Q: What does HSE06+D3 give for Ti replacing Si (Ti_Si) in CuSiO3 (copper metasilicate) (Pmma) (dopant: Ti, 25%) (remark: not the ground state)?
A: The calculated widest gap near the Fermi level is 3.724 eV, the calculated gap between filled and empty levels is 3.724 eV, the net spin moment of the cell is 4 μB and the largest spin moment on one atom is 0.749 μB.
As measured, undoped CuSiO3 (dehydrated dioptase, R-3) has a band gap of 3.52 eV (powder, 300 K, UV-VIS reflectance).

Q: What does SevenNet-l3i5 (machine-learned potential) give for Zn2CaRb2Se4 (C2/m)?
A: The lowest optical phonon at the zone centre (negative if imaginary) is 47.67 cm⁻¹.

Q: What does r2SCAN+D3(BJ) give for Mg replacing Ti (Mg_Ti) in 1T-titanium diselenide (site fraction 1/9)?
A: The lattice constant a is 3.559 Å, the lattice constant c is 5.966 Å, the mean distance from the doped site to its 6 nearest neighbours is 2.649 Å and the change in volume per atom is 0.073 %.

Q: What does r2SCAN give for TiRuIrSn (I-4m2)?
A: The lattice constant a is 4.230 Å and the lattice constant c is 6.962 Å.

Task: estimate the PBEsol result for Re replacing Hf (Re_Hf) in HfO2 (hafnia) (P42/nmc) (site fraction 1/16).
Answer: net spin moment of the cell 1 μB and largest spin moment on one atom 0.562 μB

Task: estimate the MACE-MPA-0 (machine-learned potential) result for a neutral Sc antisite on the Cu site (Sc_Cu) in Al3Cu2NiZrSc2 (Amm2) (pure-element reservoirs, 36-atom supercell).
Answer: defect formation energy 2.02 eV

Task: estimate the BEEF-vdW result for F replacing C (F_C) in GaMo2C MAX phase (site fraction 1/8).
Answer: density of states within about 0.4 eV of the Fermi level 0.610 states/eV per atom

Q: What does HSE06 give for a neutral Cu antisite on the Hf site (Cu_Hf) in Al2CuHf (P4/mmm) (32 atoms/cell)?
A: The density of states within about 0.4 eV of the Fermi level is 0.295 states/eV per atom.

Task: estimate the HSE06 result for In substituting for Al in Mo3Co3Al2 (R32) (1 in 8).
Answer: substitution energy 1.15 eV

Q: What does PBEsol give for a neutral Cu antisite on the Pt site (Cu_Pt) (site 1 of 4) in Zn2CuPt9 (P4/mmm) (48 atoms/cell)?
A: The density of states within about 0.4 eV of the Fermi level is 0.769 states/eV per atom.

Q: What does PBEsol give for S replacing B (S_B) (site 2 of 2) in AlNb2TaB8 (P6/mmm) (site fraction 1/32)?
A: The substitution energy is 3.67 eV.

Task: estimate the r2SCAN result for the (010) surface of La2ZnIrO6 (P21/c) (5.7 Å film).
Answer: electron affinity 4.23 eV

Task: estimate the PBEsol result for In5P3As2 (R-3m).
Answer: calculated band gap 0.00 eV
As measured, In5P3As2 (alloy, F-43m) has a band gap of 0.93 eV (film, 4 K, photoluminescence).

Q: What does MS1 give for MoW4Ta3 (P4/mmm)?
A: The density of states within about 0.4 eV of the Fermi level is 0.525 states/eV per atom.

Q: What does HSE06 give for Ti replacing Sc (Ti_Sc) in Sc3C2 (R-3c) (site fraction 1/18) (remark: doubtful: the cells may differ in a second way, such as a distortion that only some of them made, so their differences needn't come from the stated change)?
A: The density of states within about 0.4 eV of the Fermi level is 0.447 states/eV per atom.

Task: estimate the PET-MAD-S 1.6 (machine-learned potential) result for Pb2Sr7BaTe10 (Amm2).
Answer: volume 37.6 Å³/atom

Q: What does HSEsol give for Ru substituting for Fe in EuFe2Si2 (I4/mmm) (1 in 10)?
A: The density of states within about 0.4 eV of the Fermi level is 0.408 states/eV per atom, the spin polarisation near the Fermi level is 34.50 %, the net spin moment of the cell is 56.68 μB and the largest spin moment on one atom is 6.853 μB.

Q: What does OFR2 give for Ru replacing Nb (Ru_Nb) in Nb4O5 (P42/nmc) (site fraction 1/16) (remark: doubtful: it includes the strain energy of another functional's geometry)?
A: The substitution energy is 3.38 eV.

Task: estimate the TASK result for Pd replacing Sb (Pd_Sb) (site 2 of 2) in GeSb2Te4 (GST124) (R3m) (site fraction 1/8) (remark: doubtful: the moment doesn't fit the electron count, so bands are partly filled on this k-mesh).
Answer: net spin moment of the cell 1.222 μB and largest spin moment on one atom 0.428 μB

Task: estimate the HSE06 result for a HgGeSe(110) slab (Pmn21) (6.6 Å thick film).
Answer: electron affinity 3.98 eV

Task: estimate the r2SCAN result for a ZrYGe(100) slab (P4/nmm) (4.1 Å thick film).
Answer: surface energy 1.47 J/m2

Q: What does r2SCAN give for AlRu2Sc3 (P4/mmm)?
A: The volume is 17.4 Å³/atom.

Task: estimate the PBEsol result for a NbZr4C4(001) slab (I4/m) (7.0 Å thick film).
Answer: density of states within about 0.2 eV of the Fermi level 0.402 states/eV per atom

Q: What does PBEsol give for V2WTaC4 (P2/m)?
A: The density of states within about 0.4 eV of the Fermi level is 0.485 states/eV per atom.